crystal & space group & system & theory & remark & result & lab value \\
\hline
AlN & F-43m & - & optB86b-vdW & - & calculated minimum direct band gap 4.143 eV & AlN (F-43m): smallest direct gap 5.93 eV (film, spectroscopic ellipsometry) \\
W2SSe3 & - & two-dimensional (2D) nanosheet, uniaxial ΔL/L_0 = +1% along the in-plane direction orthogonal to a shortest lattice vector & HSE06@PBE & doubtful & conduction band minimum below the vacuum level 3.2 eV & - \\
InAlO3 & R3c & - & MACE-MPA-0 (machine-learned potential) & without LO-TO splitting & maximum zone-center phonon frequency (no LO-TO splitting) 650 cm⁻¹ & - \\
CdZnO2 & P3m1 & on the lattice of MgZnO2 & r²SCAN+rVV10 & - & lowest optical phonon frequency at Γ (imaginary shown as negative) -25.18 cm⁻¹ & - \\
B2NAs & P-3m1 & at the lattice parameters of B2NP & r2SCAN meta-GGA & - & calculated electronic band gap 0.0 eV & - \\
cubic perovskite CaTiO3 & - & (001) in-plane biaxial strain of +2% & r2SCAN meta-GGA & - & total energy per atom referenced to zero strain 11.19 meV atom⁻¹; mean in-plane normal stress in the tension-positive convention 7.535 GPa & - \\
beta-CuAlO2 & - & (010) in-plane biaxial strain of +3% & WC & - & electron effective mass 0.64 m₀ & - \\
LuOs3B2 & P6/mmm & - & DFT (PBE) & - & density of electronic states g(E) within roughly 0.2 eV on either side of the Fermi level 0.528 states/eV per atom & - \\
Bi2S & P-3m1 & - & PBE+D3(BJ) & - & D_calc 8.758 g cm⁻³; mean nearest-neighbor separation 2.962 angstrom; cell length a 4.074 angstrom; length of lattice vector c 23.75 angstrom; average first-shell bond length around the S site 2.941 angstrom & - \\
Tl2TeCl6 & Fm-3m & (001) in-plane biaxial strain of +0.75% & DFT-LDA & doubtful & hole effective mass (harmonic mean over directions) 3.204 m₀ & - \\
GaVCGe & P3m1 & external pressure of 1.5 GPa & DFT (PBEsol) & - & cell length a 3.191 angstrom; length of lattice vector c 13.86 angstrom; D_calc 5.580 g cm⁻³; mean nearest-neighbor separation 2.097 angstrom; minimum first-shell distance around C 1.752 angstrom; d_max from C to its first coordination shell 2.015 angstrom & - \\
CdHfAs2O8 & I-4m2 & (001) in-plane biaxial strain of -2.4% & DFT (PBEsol) & - & relative change in the (001) interplanar spacing 1.717 % & - \\
Hf3VS8 & P2/m & - & DFT-LDA & doubtful: it includes the strain energy of another functional's geometry & enthalpy of formation -1.5 eV/atom & - \\
delta-AuSn & P63/mmc & +2% uniaxial strain along [11-20] & DFT-LDA & - & density of electronic states g(E) within roughly 0.2 eV on either side of the Fermi level 0.334 states/eV per atom; mean Fermi velocity ⟨v_F⟩ 11.21 10⁵ m/s & - \\
CuSnO2 & P4mm & - & DFT-LDA & - & density of electronic states g(E) within roughly 0.2 eV on either side of the Fermi level 0.375 states/eV per atom; mean Fermi velocity ⟨v_F⟩ 3.771 10⁵ m/s & - \\
CdMg2Sb2 & P-3m1 & - & PW91 & - & lowest optical phonon frequency at Γ (imaginary shown as negative) 61.90 cm⁻¹ & - \\